First-principles data

We ran DFT (LDA) on MnI2 in P-3m1 and found that its Mn spin magnetic moment m_s is 4.22 Bohr magnetons. When it is measured, the ordered moment is 4.6 μB (hexagonal, for Mn, neutron diffraction). We ran DFT (LDA) on erbium orthoferrite (ErFeO₃) in Pnma, No. 62 (remark: 4f levels left out) and found that its calculated band-gap energy is 0.0 eV. Experimentally, ErFeO3 (Pnma) has a band gap of 2.1 eV (nanostructure). When stephanite (Ag₅SbS₄) (r²SCAN-relaxed geometry) is calculated with HISS, the calculated minimum vertical gap between the valence and conduction bands is 2.03 eV. Measurements on it find a band gap of 1.6 eV (stephanite). We ran B3LYP on RuGa2 in Fddd and found that its cell volume per atom is 15 Å³ per atom. We ran MACE-MPA-0 (a learned potential that was trained on PBE), at its own relaxed structure and not DFT's on gadolinium monosilicide (GdSi) in Pnma, No. 62 and found that its enthalpy of formation is -0.8 eV/atom. When SmPd₂Al₃ in P6/mmm, No. 191 is calculated with PBE+D3, the longitudinal sound velocity is 5.48 km/s, the S-wave velocity V_S is 3.09 km/s and the Θ_D is 394 K. We ran r²SCAN+rVV10 on β-selenium tetrachloride and found that its enthalpy of formation is -0.5 eV/atom. When it is measured, the formation enthalpy is -183.3 kJ/mol, or -0.38 eV/atom (298 K). When wurtzite AlN in P63mc is calculated with DFT (LDA) (remark: without LO-TO splitting), the highest phonon wavenumber at q = 0 (without LO–TO splitting) is 730 cm-1. Measurements on AlN (F-43m) find a highest zone-centre phonon of 646 cm⁻¹ (film, infrared spectroscopic ellipsometry).